Calculated properties

We ran N12 on Ta2TiWCo8 (P-4m2) and found that its net moment is 0.20 μB/atom.
We ran r2SCAN on YAlO3 (Pnma) (+3% biaxial strain in the (100) plane) and found that its volume is 10.5 Å³/atom. Experiment gives unstrained YAlO3 (P63/mmc) a volume of 12.34 Å³/atom (diffraction).
We ran HSE06+BSE on BaHfO6Pb2 (F-43m, #216) and found that its median energy of the optical transitions is 6.714 eV.
We ran r2SCAN-L on Mo4Ta3 (R3m, #160) and found that its density of states within about 0.2 eV of the Fermi level is 0.531 states/eV per atom.
When HgMgTe5Zn3 (Imm2, #44) is calculated with WC, the hole mass (harmonic mean over directions) is 0.211 m_e.
We ran HSE06 on ordered Ga0.6Al0.4As (I-4m2, #119) (under biaxial strain of +2% in the (001) plane, other dimensions fixed) (remark: doubtful: the k-mesh, or the interpolation on it, may be too coarse) and found that its computed band gap is 1.46 eV. In experiments on Ga0.6Al0.4As (alloy, F-43m), the band gap is 1.92 eV (film, 296 K, band-edge photoluminescence peak energy, composition by AES).
We ran HSE06 on CoIrLu2 (P4/mmm, #123) and found that its density of states within about 0.2 eV of the Fermi level is 0.310 states/eV per atom, its spin polarisation near the Fermi level is -1.67 % and its largest spin moment on one atom is 1.583 μB.
When FeSe2 (C2/m, #12) is calculated with PBEsol (remark: doubtful: the gap is so narrow that the bands may be crossed or inverted), the computed band gap is 0.07 eV. Experimentally, FeSe2 (Pnnm) has a band gap of 0.9 eV.
We ran HSE06 on Ag2CdSiSe3Te (Cm) (at 0.5 GPa) and found that its computed smallest direct gap is 1.290 eV.
We ran PBEsol on CrN3Nb2 (I4/mmm, #139) and found that its net moment is 0.42 μB/atom.
When Bi2InS4 (Pbam, #55) is calculated with MACE-MPA-0 (machine-learned potential) (remark: doubtful: it relaxed to a cell whose proportions differ from the given one's by over 8%), the bulk modulus is 11 GPa.
When GeNi3Si2 (Pmm2, #25) is calculated with LAK, the density of states within about 0.4 eV of the Fermi level is 0.277 states/eV per atom.
When C2Cu2Sn (Imm2, #44) is calculated with r2SCAN+rVV10, the density is 6.309 g/cm³, the mean distance to the nearest neighbour is 1.948 Å, the lattice constant a is 2.675 Å, the lattice constant b is 3.382 Å, the lattice constant c is 31.40 Å and the mean distance from the Cu site to its first shell of neighbours is 2.124 Å.
When Ga2GeNa2Sn (P-6m2, #187) is calculated with r2SCAN, the volume is 21.0 Å³/atom.
When Sb2O3 (Pccn) (-0.75% uniaxial strain along [001]) is calculated with HSE06@PBE, the computed smallest direct gap is 2.786 eV. Experimentally, unstrained Sb2O3 (orthorhombic, Pccn) has an optical gap of 3.3 eV.
When Ba2RuPbS6 (P4/mmm) is calculated with SCAN+rVV10 (remark: doubtful: it includes the strain energy of another functional's geometry), the energy of formation is -0.97 eV/atom.
We ran PBEsol on CsO8ScSe2 (P-3m1, #164) and found that its volume is 18.8 Å³/atom.
When CoFe2MnNi (Fmm2, #42) (uniaxially strained by -1% along [010]) is calculated with PBEsol, the net moment is 1.46 μB/atom.
We ran rev-vdW-DF2 on ordered W0.75Mo0.25S2 (Imm2, #44) (biaxial ε∥ = -2%, (010) plane) (remark: doubtful) and found that its mean electron mass is 0.50 m_e.
We ran PET-OMat-S (machine-learned potential) on MnNiO8Sb2 (Cmmm, #65) and found that its lowest optical phonon at the zone centre (negative if imaginary) is 112.6 cm⁻¹.
We ran HSE06@PBE on ilmenite-type GeMgO3 (R-3, #148) and found that its computed smallest direct gap is 6.046 eV. In experiments on GeMgO3 (Pbca), the optical gap is 5.68 eV (polycrystal, 295 K, diffuse reflectance).
We ran PET-OMat-S (machine-learned potential) on Bi3Mn2O9Ru (C2/m, #12) (remark: without LO-TO splitting) and found that its top optical phonon is 634 cm-1.
When C4H6N4O4 (R-3, #148) (under 4 GPa) is calculated with HSE06+D3(BJ), the computed smallest direct gap is 4.220 eV.
We ran TM on CoPdSe3 (R3c, #161) and found that its density of states within about 0.2 eV of the Fermi level is 0.665 states/eV per atom.